Calculated properties

Compound & Symmetry & experiment & Theory & c$_{33}$ [GPa] & c$_{44}$ [GPa] & c$_{66}$ [GPa] \\
\hline
rock-salt LaS & Fm-3m & - & r2SCAN+rVV10 & 212 & 23.4 & 23.4 \\
cubic Cs$_2$AgBiCl$_6$ & - & C44 = 8.55 GPa (single crystal, 293 K, Brillouin light scattering) & vdW-DF3-opt2 & 51.6 & 8.5 & 8.5 \\
Na & Im-3m & C44 = 4.2 GPa (cubic, single crystal, 298 K, adiabatic) & optB86b-vdW & 8.6 & 6.1 & 6.1 \\
KAl$_3$(SO$_4$)$_2$(OH)$_6$ & #166 & - & PBE & 53.9 & 32.7 & 61.3 \\
Nb$_4$AlC$_3$ MAX phase & - & - & LDA & 372 & 176 & 163 \\
Ca2MgSi2O7 & P-421m & C33 = 151 GPa (295 K, piezoelectric resonance), C44 = 30 GPa (295 K, piezoelectric resonance), C66 = 54 GPa (295 K, piezoelectric resonance) & r2SCAN0 & 171 & 30.1 & 66.7 \\
pyrochlore Y$_2$Ti$_2$O$_7$ & - & C44 = 97.2 GPa (at room temperature, by resonant ultrasound spectroscopy, on a single crystal) & r2SCAN+D3 & 368 & 108 & 108 \\
K2Mg(CO3)2 & R-3m & - & PBEsol & 57.1 & 10.6 & 57.3 \\
TmPO$_4$ & #141 & C44 = 67 GPa (zircon, earlier measurement), C66 = 16 GPa (zircon, earlier measurement) & rev-vdW-DF2 & 380 & 82.5 & 21.2 \\
K$_2$Hg(CN)$_4$ & #227 & - & r2SCAN+rVV10 & 23.2 & 1.5 & 1.5 \\
layered perovskite Sr2RuO4 & I4/mmm & C33 = 257.2 GPa (tetragonal layered perovskite, single crystal, 4 K, resonant ultrasound spectroscopy), C44 = 69.5 GPa (tetragonal layered perovskite, single crystal, 4 K, resonant ultrasound spectroscopy), C66 = 65.5 GPa (tetragonal layered perovskite, single crystal, 4 K, resonant ultrasound spectroscopy) & revPBE & 200 & 59.3 & 52.0 \\
spinel ZnCr$_2$S$_4$ & #227 & - & OFR2 & 145 & 49.0 & 49.0 \\
MAX-phase Ti$_2$GeC & - & - & vdW-DF3-opt2 & 301 & 124 & 107 \\
Ti$_3$AlC$_2$ MAX phase & - & - & B3LYP & 310 & 122 & 150 \\
famatinite-type Cu$_3$SbSe$_4$ & - & - & OFR2 & 83.6 & 30.2 & 28.0 \\
Cs2CuCl4 & Pnma & - & r2SCAN+D3 & 28.0 & 2.4 & 4.5 \\
rutile TiO$_2$ & - & C33 = 483.95 GPa (rutile, single crystal, 298 K), C44 = 124.43 GPa (rutile, single crystal, 298 K), C66 = 193 GPa (rutile, single crystal) & vdW-DF-cx & 491 & 120 & 229 \\
stolzite (PbWO$_4$) & - & - & optB86b-vdW & 94.7 & 25.5 & 41.4 \\
dhcp La & #194 & - & vdW-DF-cx & 62.2 & 16.1 & 17.7 \\
CaB$_6$ & #221 & - & optB88-vdW & 437 & 40.8 & 40.8 \\
fcc Ir & #225 & C44 = 270 GPa (0 K) & r2SCAN+D3 & 655 & 289 & 289 \\
hexagonal close-packed Ru & - & C33 = 624 GPa (hexagonal, single crystal, 298 K), C44 = 181 GPa, C66 = 187.4 GPa (hexagonal, single crystal, 298 K) & PBEsol & 710 & 206 & 212 \\
BaZnF$_4$ & #36 & - & BEEF-vdW & 71.0 & 13.8 & 25.0 \\
eta′-Cu$_6$Sn$_5$ & - & - & PBE+D3 & 145 & 35.2 & 42.3 \\